Simulation summary

Within GGA-PBE, Cd3Mg3SeTe5 (No. 156) is found to have a lattice parameter a of 4.587 Å and a unit cell dimension c of 22.46 Å.

Mn2YGeC (No. 63) was studied in GGA-PBEsol, where its lattice parameter a equals 3.705 Å, its cell parameter along the b axis equals 10.53 Å, its unit cell dimension c equals 7.039 Å, its density ρ equals 6.854 g cm⁻³, its average nearest-neighbor distance equals 2.081 Å and its shortest interatomic contact equals 1.804 Å.

Within GGA-PBE, Pb incorporated on the Ga sublattice (PbGa) in AlGaLa2O6 (No. 148) (substitution level 1/4) is found to have a lattice parameter a of 5.596 Å, a unit cell dimension c of 13.52 Å, an average bond length at the dopant site (6 nearest neighbors) of 2.263 Å and a volume change per atom of 4.825 %.

Bi3SbTe6 (No. 160) was studied in r²SCAN+rVV10, where its lattice parameter a equals 4.363 Å and its unit cell dimension c equals 62.62 Å.

Within r²SCAN+D3(BJ), MoZrS4 (No. 187) is found to have a lattice parameter a of 3.361 Å and a unit cell dimension c of 12.28 Å.

tetragonal TiSrO3 (No. 140) was studied in LDA, where its lattice parameter a equals 5.426 Å, its unit cell dimension c equals 7.737 Å, its density ρ equals 5.349 g cm⁻³, its average nearest-neighbor distance equals 2.061 Å and its shortest interatomic contact equals 1.930 Å. Experiment gives it a = 5.507, c = 7.796 Å (50 K). Experiment gives TiSrO3 (Pm-3m) a density of 5.117 g/cm³ (single crystal).

Within GGA-PBE, ZnKF3 fluoroperovskite is found to have a lattice parameter a of 4.132 Å, a density ρ of 3.800 g cm⁻³, an average nearest-neighbor distance of 2.237 Å and a mean interatomic distance between potassium and its 12 nearest neighbouring atoms of 2.922 Å. Measurements on it find a = 4.056 Å and a density of 4.02 g/cm³ (perovskite).

O incorporated on the N sublattice (ON) in In3NPAs (No. 156) (O doping level: 25%) was studied in r²SCAN, where its lattice parameter a equals 4.113 Å, its unit cell dimension c equals 9.836 Å, its average bond length at the dopant site (4 nearest neighbors) equals 2.540 Å and its volume change per atom equals 2.927 %.

Cu incorporated on the Co sublattice (CuCo) in NiCoTiSi6 (No. 156) (substitution level 1/4) was studied in GGA-PBE, where its lattice parameter a equals 3.712 Å, its unit cell dimension c equals 10.84 Å, its average bond length at the dopant site (8 nearest neighbors) equals 2.384 Å and its volume change per atom equals 0.853 %.

Within GGA-PBEsol, InNbScC (No. 187) is found to have a lattice parameter a of 3.204 Å and a unit cell dimension c of 14.73 Å.

Within GGA-PBEsol, C incorporated on the N sublattice (CN) (site 1 of 2) in phenacite-type Ge3N4 (substitution level 1/16) is found to have a lattice parameter a of 8.152 Å, a unit cell dimension c of 3.091 Å, an average bond length at the dopant site (3 nearest neighbors) of 1.908 Å and a volume change per atom of 1.217 %.

An isolated sheet of CrTa3Se8 was studied in LDA, where its lattice parameter a equals 3.392 Å, its cell parameter along the b axis equals 11.60 Å, its average nearest-neighbor distance equals 2.494 Å, its thickness d from the bottommost to the topmost atom equals 3.354 Å and its mean interatomic distance between selenium and its 3 nearest neighbouring atoms equals 2.533 Å.

Within GGA-PBE, Si substituting for Ga (next to 1 N) in Ga2NP (P3m1) (12.5% Si) is found to have a lattice parameter a of 3.563 Å, a unit cell dimension c of 5.861 Å, a mean shortest interatomic distance from the doping site of 1.786 Å and a volume change per atom of -0.181 %.

Within GGA-PBEsol, CoPtO2 delafossite is found to have a lattice parameter a of 2.807 Å and a unit cell dimension c of 17.75 Å. Measurements on CoPtO2 (R-3m) find a = 2.82, c = 17.8 Å (delafossite).

Cr2GaC MAX phase (P63/mmc) was studied in GGA-PBEsol, where its lattice parameter a equals 2.831 Å and its unit cell dimension c equals 12.38 Å. Experiment gives it a = 2.88, c = 12.61 Å.

B incorporated on the P sublattice (BP) in WP (No. 187) (substitution level 1/18) was studied in GGA-PBEsol, where its lattice parameter a equals 3.195 Å, its unit cell dimension c equals 3.184 Å, its average bond length at the dopant site (6 nearest neighbors) equals 2.366 Å and its volume change per atom equals -1.242 %.

As incorporated on the S sublattice (AsS) (site 1 of 4) in GaInSSe (No. 156) (As doping level: 25%) was studied in PBE+D3(BJ), where its lattice parameter a equals 3.790 Å, its unit cell dimension c equals 32.66 Å, its average bond length at the dopant site (3 nearest neighbors) equals 2.732 Å and its volume change per atom equals 0.040 %.

Within GGA-PBEsol, Na incorporated on the Ca sublattice (NaCa) in NbCa3O4 (No. 221) (substitution level 1/12) is found to have a lattice parameter a of 4.611 Å, an average bond length at the dopant site (6 nearest neighbors) of 2.318 Å and a volume change per atom of -0.998 %.

Within GGA-PBE, KO4I (I41/a) is found to have a lattice parameter a of 5.864 Å, a unit cell dimension c of 12.97 Å, a density ρ of 3.425 g cm⁻³, an average nearest-neighbor distance of 1.978 Å and a shortest interatomic contact of 1.799 Å. Experimentally, it has a = 5.75, c = 12.63 Å (tetragonal) and a density of 3.618 g/cm³ (tetragonal, 288 K).

Within PBE+D3(BJ), Hg substituting for Ga (next to 1 Ga and 3 Se) in InGa3Se3S (P3m1) (16.7% Hg) is found to have a lattice parameter a of 3.784 Å, an average bond length at the dopant site (4 nearest neighbors) of 2.679 Å and a volume change per atom of 0.035 %.

Within GGA-PBE, Cu3Au-type Ni3Mn is found to have a lattice parameter a of 3.566 Å, a density ρ of 8.461 g cm⁻³, an average nearest-neighbor distance of 2.521 Å and a shortest interatomic contact of 2.521 Å. As measured, it has a = 3.58 Å (cP4).

Within PBE+D3(BJ), HfSnS4 (C2/m) is found to have a lattice parameter a of 23.89 Å, a cell parameter along the b axis of 3.624 Å, a unit cell dimension c of 6.359 Å, a density ρ of 5.291 g cm⁻³, an average nearest-neighbor distance of 2.547 Å and an angle β between the conventional lattice vectors a and c of 104.0 °.

wurtzite GaSb (P63mc) was studied in GGA-PBE, where its lattice parameter a equals 4.381 Å, its unit cell dimension c equals 7.220 Å, its density ρ equals 5.300 g cm⁻³, its average nearest-neighbor distance equals 2.688 Å and its shortest interatomic contact equals 2.688 Å. When GaSb (F-43m) is measured, the density is 5.6 g/cm³ (solid at its melting point).

Within r²SCAN+D3(BJ), WSTe (No. 156) is found to have a lattice parameter a of 3.342 Å and a unit cell dimension c of 26.56 Å.

Within GGA-PBEsol, AlInScAs3 (No. 156) is found to have a lattice parameter a of 3.850 Å and a unit cell dimension c of 9.475 Å.

Within GGA-PBEsol, ordered Si1.5Ge1.5N4 (No. 146) is found to have a lattice parameter a of 9.373 Å and a unit cell dimension c of 5.755 Å.

Within GGA-PBEsol, NiPdGeSi (No. 11) is found to have a lattice parameter a of 5.406 Å, a cell parameter along the b axis of 3.427 Å and a unit cell dimension c of 5.997 Å.

Within GGA-PBE, FeNbO4 (Cmmm) is found to have a lattice parameter a of 6.576 Å, a cell parameter along the b axis of 6.755 Å and a unit cell dimension c of 3.061 Å.

Y substituting for Ca in CaCuO2 (P4/mmm) (1 in 8) was studied in GGA-PBE, where its lattice parameter a equals 3.897 Å, its unit cell dimension c equals 3.195 Å, its average bond length at the dopant site (8 nearest neighbors) equals 2.430 Å and its volume change per atom equals 0.272 %.

Within GGA-PBEsol, Ag incorporated on the Ge sublattice (AgGe) in rutile GeO2 (No. 136) (substitution level 1/8) is found to have a lattice parameter a of 4.463 Å, a unit cell dimension c of 2.928 Å, an average bond length at the dopant site (6 nearest neighbors) of 2.024 Å and a volume change per atom of 3.126 %.

Within r²SCAN, D022 Al3Nb is found to have a lattice parameter a of 3.830 Å and a unit cell dimension c of 8.569 Å. As measured, it has a = 3.844, c = 8.605 Å (D022).

Within GGA-PBEsol, Cu2KRbO4 (No. 38) is found to have a lattice parameter a of 5.414 Å, a cell parameter along the b axis of 4.658 Å, a unit cell dimension c of 11.59 Å, a density ρ of 3.586 g cm⁻³, an average nearest-neighbor distance of 2.041 Å and a shortest interatomic contact of 1.818 Å.